Simulation summary

Ba1 Cu1 Se3 Y1 (P21/m); r2SCAN meta-GGA; computed band gap: 0.87 eV
ordered Rb0.5K0.5SbS2 (C2), (100) slab, thickness t = 7.6 Å; HSE06 hybrid DFT; computed band gap: 2.65 eV
Cu1 Pt5 (P4/mmm); HSE06 hybrid DFT; computed band gap: 0.00 eV
Bi2 S1 Sc2 Sr2 (I4/mmm); r2SCAN meta-GGA; computed band gap: 0.00 eV
Al4 La1 Y5 (P4/mmm), (110) slab, thickness t = 5.0 Å; HSE06 hybrid DFT; computed band gap: 0.00 eV
Na3H2I, (100) film, about 9 Å thick (on the ordered crystal's own axes), with Ag for the outermost Na; HISS; computed band gap: 3.43 eV
LiO (C2/m); r2SCANh; computed band gap: 4.32 eV [lab value: LiO (P63/mmc): optical gap 3.0 eV (powder, 295 K, UV/Vis diffuse reflectance)]
nickel(II) tungstate (P21/c), (010) slab, thickness t = 7.0 Å; HSE06 hybrid DFT; computed band gap: 2.87 eV [lab value: bulk NiWO4 (monoclinic wolframite, P2/c): band gap 3.0 eV (powder, 300 K, optical absorption)]
La1 Sc5 Zn4 (P4/mmm), (101) slab, thickness t = 6.5 Å; DFT-LDA; computed band gap: 0.00 eV
Hf3 S8 Sn1 (P2/m), 2D sheet, 2-layer; r2SCAN+D3(BJ); computed band gap: 1.20 eV
Cl2 Hf1 S2 (C2/m), 2D sheet, 2-layer; vdW-DF3-opt2; computed band gap: 1.73 eV
ordered PbSnS0.5Te1.25Se0.25 (P2/m); HSE06 hybrid DFT; computed band gap: 0.32 eV
Ge1 Mn1 Ni1 (Pnma), (001) slab, thickness t = 3.5 Å; HSE06 hybrid DFT; computed band gap: 0.00 eV
bismuth niobate (C2/c), (010) slab, thickness t = 11.2 Å; DFT (PBEsol); computed band gap: 2.68 eV [lab value: bulk BiNbO4 (phase not stated): band gap 2.6 eV]
Cl3 Li2 Tl1 (P-4m2); HSE06 hybrid DFT; computed band gap: 4.82 eV
ordered ZrIn0.5Al0.5 (P4/mmm), (110) slab, thickness t = 4.3 Å; HSE06 hybrid DFT; computed band gap: 0.00 eV
Au2 La3 Si4 (C2/m), (010) slab, thickness t = 4.2 Å; DFT (PBEsol); computed band gap: 0.00 eV
Ag2 Pt3, film, in (0001) orientation,, thickness ~12 Å, Ni replacing the outermost Pt atoms; r2SCAN meta-GGA; computed band gap: 0.00 eV
Co3 Mn3 Si2 (R3m); HSE03; computed band gap: 0.00 eV
As1 Pd1 Y1 (P63mc), (11-20) slab, thickness t = 8.6 Å; HSE06 hybrid DFT; computed band gap: 0.63 eV
LaCuIn2 (Cmcm), (001) surface, 10.9 Å film; HSE06 hybrid DFT; computed band gap: 0.00 eV
In1 N1 Ti3 (R-3m); HSE06 hybrid DFT; computed band gap: 0.00 eV
Ni4 Pd1, film, in (110) orientation,, film thickness ~8 Å, {210}-oriented with respect to the parent cubic axes, Co in place of the outermost Ni; DFT (PBEsol); computed band gap: 0.00 eV
Y5RuIr4 (P4/mmm), (110) surface, 4.8 Å film; r2SCAN+SOC; computed band gap: 0.00 eV